First-principles data

| Crystal | Space group | System | Functional | Remark | Result | experiment |
|---|---|---|---|---|---|---|
| manganese aluminum boride MAB phase | Cmmm | under biaxial strain of -1.2% in the (001) plane | PBEsol+DMFT | - | largest lasting moment of a d shell in the paramagnet 0.488 μB; largest instantaneous moment of a d shell 1.866 μB; mass enhancement of the quasiparticles 1.625 | - |
| Zr₄TiN₅ | C2/m | - | DFT-PBEsol | - | density of states within about 0.2 eV of the Fermi level 0.381 states/eV per atom | - |
| CuAgCdGeSe₂Te₂ | P1 | - | DFT-HSE06 | - | theoretical smallest direct gap 0.686 eV | - |
| γ-indium monoselenide | R3m | uniaxial [11̄00] strain of +2% | PET-OMAD-S+D3(BJ) (machine-learned potential) | - | energy relative to the unstrained cell 1.705 meV/atom; uniaxial stress, positive in tension 1.015 GPa | - |
| geikielite (magnesium metatitanate) | - | R3̄ configuration, 25% heteroatomic pairs | HSE06+BSE | - | binding energy of the lowest direct exciton 0.891 eV; energy of the lowest bright exciton 4.535 eV; refractive index at 589 nm with excitons 2.207 | MgTiO3 (geikielite (hexagonal), R-3): refractive index = 2.19 (mean index) |
| Hf₂RuPdP₂ | I4̄2d | - | DFT-r2SCAN | - | hole mass (harmonic mean over directions) 0.333 m_e | - |
| In₅SnSb₂AsTe | P1 | +3% biaxial strain in (001), no Poisson relaxation | BEEF-vdW | - | energy relative to the unstrained cell 14.10 meV/atom; mean in-plane stress, positive in tension 1.929 GPa | - |
| Ag₄CuNiSn₂ | Pm | uniaxial [100] strain of -1% | BLYP | doubtful: it relaxed to a cell whose proportions differ from the given one's by over 8% | density of states within about 0.2 eV of the Fermi level 0.394 states/eV per atom; energy relative to the unstrained cell 0.147 meV/atom; uniaxial stress, positive in tension -0.247 GPa | - |
| aluminum diboride | P6/mmm | uniaxial [11̄00] strain of +1% | r²SCAN+D3(BJ)-ATM | - | density of states within about 0.2 eV of the Fermi level 0.115 states/eV per atom; energy relative to the unstrained cell 1.591 meV/atom; uniaxial stress, positive in tension 5.968 GPa | - |
| ZnSc₂GeN₄ | I4̄2m | at the lattice parameters of ZnGa₂GeN₄ | M11 | - | theoretical smallest direct gap 9.650 eV | - |
| Co₅AgAl₆ | Cmmm | - | SCAN+rVV10 | - | magnetic moment 0.29 μB per atom | - |
| Mg₅Mn₂Se₃Te₄ | R3m | - | PET-OMat-S+D3(BJ) (machine-learned potential) | - | shear modulus (Hill average) 11.23 GPa; Young's modulus (Hill average) 30.97 GPa; elastic constant C11 61.18 GPa; elastic constant C12 34.71 GPa; elastic constant C13 30.99 GPa; elastic constant C33 65.76 GPa | - |
| Mn₅Au | P6̄2m | - | DFT-PBEsol | - | elastic Debye temperature 484.0 K | - |
| Cr₂FeGaN | P4/mmm | - | MACE-MPA-0 (machine-learned potential) | - | formation energy -0.24 eV per atom | - |
| LiCoCl₃ | Cmc2₁ | non-spin-polarized | r²SCAN+D3(BJ) | - | volume 20.0 Å³ per atom | - |
| Mn2Ge | P63/mmc | spins ferromagnetic | DFT-HSE06 | - | theoretical band gap 0.00 eV | - |
| In₂C₃P₆ | Cmmm | - | MS0 | - | formation energy 0.75 eV per atom | - |
| B20 CrGe | P213 | -0.75% uniaxial strain along [111] | N12 | - | density of states within about 0.2 eV of the Fermi level 1.067 states/eV per atom; spin polarisation near the Fermi level 24.82 %; largest spin moment on one atom 0.692 μB | - |
| cubic BTO | - | - | DFT-r2SCAN | - | volume 12.7 Å³ per atom | volume = 12.87 Å³/atom (diffraction) |
| Ag₅Al₃ | P3m1 | - | DFT-r2SCAN | - | elastic constant C44 31.53 GPa; Poisson's ratio (Hill average) 0.352; longitudinal speed of sound in a polycrystal 4.354 km/s; transverse speed of sound in a polycrystal 2.078 km/s; elastic Debye temperature 272.1 K | - |
| W₂B₃ | Imm2 | under biaxial strain of +1% in the (100) plane | DFT-PBEsol | - | volume 9.8 Å³ per atom | - |
| HfTiCo₂Ge₄ | P4mm | - | DFT-r2SCAN | - | formation energy -0.40 eV per atom | - |
| chromium diarsenide | Pnn2 | at 2.5 GPa | DFT-r2SCAN | - | volume 17.3 Å³ per atom | - |
| W₂CoAl₃ | R3̄m | under biaxial strain of -3% in the (0001) plane | DFT-r2SCAN | - | volume 12.9 Å³ per atom | - |
| zinc telluride | P6₄22 | under biaxial strain of -3% in the (101̄0) plane | DFT-HSE06 | - | electron effective mass 0.09 electron masses | unstrained ZnTe (F-43m): electron mass = 0.13 m_e |
| Hf2FeAl | P4/mmm | spins parallel | AM05 | - | density of states within about 0.4 eV of the Fermi level 0.666 states/eV per atom; spin polarisation near the Fermi level 31.79 %; largest spin moment on one atom 1.124 μB | - |
| Sr₂Ca₂Sb₂S | I4/mmm | under +4.5% shear between [001] and [110] | DFT-HSE06 | - | mean distance to the nearest neighbour 2.923 Å; shortest distance from Ca to its first shell of neighbours 2.595 Å; longest distance from Ca to its first shell of neighbours 2.595 Å | - |
| MnAu4Cd3 | I4/mmm | on the lattice of MnAu4Zn3 | DFT-PBEsol | - | mean distance to the nearest neighbour 2.695 Å; mean distance from the Cd site to its first shell of neighbours 2.861 Å | - |
| Y₂S₂Te | I4/mmm | - | HSE06+BSE | - | median energy of the optical transitions 3.923 eV | - |
| Ba3Au2P4 | C2/m | - | optB88-vdW | doubtful | density of states within about 0.2 eV of the Fermi level 0.354 states/eV per atom | - |
| CrIr₃ | Pm3̄m | - | LAK | - | density of states within about 0.2 eV of the Fermi level 0.662 states/eV per atom; mean Fermi velocity 5.857 10⁵ m/s; spin polarisation near the Fermi level 42.84 %; largest spin moment on one atom 2.741 μB | - |
| Ag₂ZnSiO₄ | Pc | under biaxial strain of +0.8% in the (001) plane | PET-MAD-S 1.6 (machine-learned potential) | - | energy relative to the unstrained cell 0.501 meV/atom; mean in-plane stress, positive in tension 0.783 GPa | - |